| crystal | symmetry | system | theory | remark | result | experiment |
|---|---|---|---|---|---|---|
| monoclinic Hg3In3As2PSe3 | Cm, #8 | +1.5% biaxial strain in the (010) plane | HISS+SOC | - | calculated band gap 0.48 eV | - |
| antifluorite Mg2Si | - | +1% uniaxial strain along [111] | r2SCAN0 | - | calculated band gap 1.33 eV | unstrained Mg2Si (antifluorite, Fm-3m): band gap 0.77 eV (0 K, indirect) |
| CuSO4 | I-4 | on the lattice of AgSO4 | PBEsol | doubtful: the cells may be in different spin or electronic states, so their differences needn't come from the stated change; without LO-TO splitting | highest Γ-point phonon frequency 1015 cm-1 | unstrained CuSO4 (Pnma): highest zone-centre phonon 1195 cm⁻¹ (powder, Raman) |
| orthorhombic V4AlMo3 | Fmmm, #69 | - | PBEsol | - | K0 219 GPa | - |
| AsAt3 | R-3 | at 1.5 GPa | r2SCAN+D3(BJ) | - | lowest zone-center optical phonon frequency (negative if imaginary) 36.55 cm-1 | - |
| monoclinic Pb2Sn2HgS5 | Cm, #8 | - | PBEsol | - | me* 0.25 mₑ | - |
| Ta2NbAsP2 | Cc | - | HSE06 | - | calculated band gap 0.00 eV | - |
| orthorhombic LiAgCu | Imm2, #44 | - | LDA | - | heat of formation -0.06 eV atom⁻¹ | - |
| anatase TiO2 | I4_1/amd, #141 | +1.5% shear strain between [001] and [100] | r2SCAN | - | strain energy Es 0.404 meV atom⁻¹; shearing stress 0.759 GPa | - |
| tetragonal Nb5Ru | P4/mmm, #123 | - | PBEsol | - | C33 325.9 GPa; C44 49.99 GPa; ħω_p (directional average) 6.493 eV; ab-plane unscreened plasma frequency 7.025 eV; Drude plasma energy ħω_p along the c axis 5.271 eV; ρ × λ (directional average) 7.991 10⁻¹⁶ Ω m² | - |
| tetragonal LaCo2Ge2 | I4/mmm, #139 | - | r2SCAN | - | N(E) within ~0.4 eV of EF 0.761 states/eV per atom; max. Γ phonon freq. (computed cell) 283.0 cm-1 | - |
| TiP4 | C2/m | on the lattice of VP4 | rSCAN | - | calculated band gap 0.00 eV | - |